{"formula": "GeO2", "sg": "R3", "xc": "HSE06", "theoretical band gap E_g [eV]": 5.76, "lab value": "GeO2 (rutile, P42/mnm): band gap 4.68 eV (10 K, optical absorption)"}
{"formula": "defect chalcopyrite cadmium thiogallate", "sg": "I-4, #82", "xc": "DD-r2SCANH with spin-orbit coupling", "theoretical band gap E_g [eV]": 3.90, "lab value": "band gap 3.44 eV (298 K, direct; nature of gap disputed, absorption)"}
{"formula": "(NF3)(BrF5)", "sg": "Cm, #8", "xc": "HSE06", "theoretical band gap E_g [eV]": 5.66}
{"formula": "RbNaBr2", "sg": "R-3m, #166", "xc": "r²SCAN", "theoretical band gap E_g [eV]": 4.77}
{"formula": "SrTi(PO4)2", "sg": "C2/c, #15", "xc": "HSE06", "theoretical band gap E_g [eV]": 4.54, "lab value": "SrTi(PO4)2 (phase not stated): optical gap 3.6 eV (UV absorption edge, UV-Vis absorption)"}
{"formula": "Li2VO2N", "sg": "Imm2, #44", "xc": "r2SCAN+rVV10", "theoretical band gap E_g [eV]": 2.83}
{"formula": "CsBi2ClF6", "sg": "Cmcm", "xc": "HSE06", "theoretical band gap E_g [eV]": 5.90}
{"formula": "La2GeI2", "sg": "P-3m1, #164", "xc": "HSE06+D3", "theoretical band gap E_g [eV]": 0.54}
{"formula": "Ge4Te3I2", "sg": "P-3m1, #164", "xc": "r2SCAN+D4", "theoretical band gap E_g [eV]": 0.58}
{"formula": "HgUO4", "sg": "Cmmm, #65", "xc": "HSE06", "theoretical band gap E_g [eV]": 3.47}
{"formula": "LiSrP", "sg": "Pnma", "xc": "GW (G₀W₀@r2SCAN)", "theoretical band gap E_g [eV]": 2.33}
{"formula": "Ge2Cl", "sg": "P-3m1, #164", "case": "start: r²SCAN", "xc": "GW (G₀W₀@r2SCAN)", "theoretical band gap E_g [eV]": 1.26}
{"formula": "B3PS2", "sg": "R3m, #160", "xc": "HSE06", "theoretical band gap E_g [eV]": 2.28}
{"formula": "MgIrSn", "sg": "F-43m, #216", "xc": "r²SCAN", "theoretical band gap E_g [eV]": 0.00}
{"formula": "LiNiAs", "sg": "Pnma", "xc": "r²SCAN", "theoretical band gap E_g [eV]": 0.00}
{"formula": "AgAuBr2", "sg": "C2/m", "xc": "HSE06 with spin-orbit coupling", "theoretical band gap E_g [eV]": 2.56}
{"formula": "BaSn2I6", "sg": "P-31m, #162", "xc": "DD-r2SCANH with spin-orbit coupling", "theoretical band gap E_g [eV]": 3.40}
{"formula": "Sr2CdSbP", "sg": "Cmc21, #36", "xc": "HSE06 with spin-orbit coupling", "theoretical band gap E_g [eV]": 0.96}
{"formula": "In2GaAlSe6", "sg": "Pm", "xc": "GW (G₀W₀@r2SCAN)", "theoretical band gap E_g [eV]": 1.73}
{"formula": "ThTeS", "sg": "Pnma, #62", "xc": "HSE06", "theoretical band gap E_g [eV]": 0.71}
{"formula": "BaThSb2Se2", "sg": "Pm", "xc": "GGA-PBEsol", "theoretical band gap E_g [eV]": 0.00}
{"formula": "Li2Ge3ON4", "sg": "P21", "xc": "HSE06", "theoretical band gap E_g [eV]": 4.44}
{"formula": "KIrS2", "sg": "R-3m, #166", "xc": "HSE06", "theoretical band gap E_g [eV]": 2.33}
{"formula": "PtSnS", "sg": "P213, #198", "xc": "HSE06", "theoretical band gap E_g [eV]": 1.15}
{"formula": "PNF2", "sg": "Cmc21", "xc": "r2SCAN+D4", "theoretical band gap E_g [eV]": 6.59}
{"formula": "rock-salt barium telluride", "xc": "HSE06", "theoretical band gap E_g [eV]": 2.30}
{"formula": "SrBi2Te4", "sg": "R-3m, #166", "xc": "HSE06", "theoretical band gap E_g [eV]": 1.12}
{"formula": "PtGeTe", "sg": "Pca21, #29", "xc": "HSE06", "theoretical band gap E_g [eV]": 0.35}
{"formula": "half-Heusler HfPtSn", "xc": "GW (G₀W₀@r2SCAN)", "theoretical band gap E_g [eV]": 1.15}
{"formula": "Cu2AlBS4", "sg": "I-42m, #121", "xc": "r²SCAN", "theoretical band gap E_g [eV]": 1.85}
{"formula": "tin sesquioxide", "sg": "Pmn21, #31", "xc": "r2SCAN+rVV10", "theoretical band gap E_g [eV]": 1.67}
{"formula": "AlSnAsO6", "sg": "P312", "xc": "HSE06", "theoretical band gap E_g [eV]": 3.66}